At the r2SCAN level, Y4BSeS2 (Cmmm) shows a volume per atom of 21.6 Å3/atom.

At the AM05 level, Co3AgAl4 (P4/mmm, no. 123) shows a volume per atom of 12.4 Å3/atom.

According to PET-OMat-S (machine-learned potential), ScY2AlGaN5 (Cm, no. 8) has a volume per atom of 14.2 Å3/atom.

At the HISS level, MnPtFe4 (Cmmm) shows a volume per atom of 14.0 Å3/atom.

At the r2SCAN level, La3CoO (Pm-3m, no. 221) shows a volume per atom of 25.0 Å3/atom.

According to PBEsol, CdCN2 (R-3m) has a volume per atom of 13.1 Å3/atom. As measured, it has a volume of 13.10 Å³/atom (diffraction).

According to r2SCAN, trirutile iron tellurate has a volume per atom of 10.8 Å3/atom. As measured, it has a volume of 10.71 Å³/atom (diffraction).

At the PBEsol level, AlO (aluminium monoxide) (Imm2, no. 44) ((010) biaxial strain, ε = -3%) shows a volume per atom of 14.2 Å3/atom.

According to PBEsol, SrSnSe3 (Pm-3m, no. 221) has a volume per atom of 28.8 Å3/atom.

According to PET-MAD-S 1.6+D3(BJ) (machine-learned potential), Rn (Fm-3m, no. 225) (initial structure: fcc) has a volume per atom of 66.5 Å3/atom.

According to r2SCAN, CoPd3 (Pmmn, no. 59) has a volume per atom of 14.3 Å3/atom.

At the PBEsol level, ordered LaGe0.25Si0.75 (Pmm2, no. 25) ((001) biaxial strain, ε = -1.5%) shows a volume per atom of 24.5 Å3/atom.